r2SCAN+rVV10 gives CoAuTe4 (P2/m, #10) a volume of 25.3 Å³ per atom.
r2SCAN+U predicts that Bi2MnIrO8 (Cmmm, #65) has a volume of 12.7 Å³ per atom.
DFT-r2SCAN gives Zr4C2PS (P-6m2, #187) a volume of 15.7 Å³ per atom.
DFT-r2SCAN gives NiCu3 (Cmmm) a volume of 11.2 Å³ per atom.
DFT-r2SCAN gives Hf3Sb (I-4, #82) a volume of 22.2 Å³ per atom.
DFT-r2SCAN gives Cr2Os3Ir3 (Pm) a volume of 13.5 Å³ per atom.
r2SCAN+rVV10 gives C6H16Cl2N2O3 (P2_1, #4) a volume of 9.7 Å³ per atom. In experiments on it, the volume is 8.79 Å³/atom (293 K, diffraction).
r2SCAN+rVV10 gives CsLiHgSe2 (I-4m2, #119) a volume of 27.9 Å³ per atom.
DFT-r2SCAN predicts that K2ThO3 (C2/m, #12) has a volume of 18.6 Å³ per atom.
DFT-r2SCAN predicts that Na4TaN3 (Ibca, #73) has a volume of 14.7 Å³ per atom.
DFT-r2SCAN predicts that GdHoO2Se (P3m1, #156) has a volume of 17.5 Å³ per atom.
DFT-r2SCAN predicts that ordered Mg0.5Zn0.5S (P-4m2, #115) has a volume of 21.1 Å³ per atom.
r2SCAN+rVV10 gives ordered In0.5Ga0.5Bi (I-42d, #122) a volume of 34.5 Å³ per atom.
DFT-r2SCAN gives FeB2 (Pnma, #62) a volume of 7.1 Å³ per atom. In the lab, FeB2 (P6/mmm) shows a volume of 8.12 Å³/atom (diffraction).
DFT-r2SCAN predicts that Co2PdAl3 (P4/mmm, #123) has a volume of 12.4 Å³ per atom.
DFT-r2SCAN predicts that La4CoIn (C2/m) has a volume of 30.1 Å³ per atom.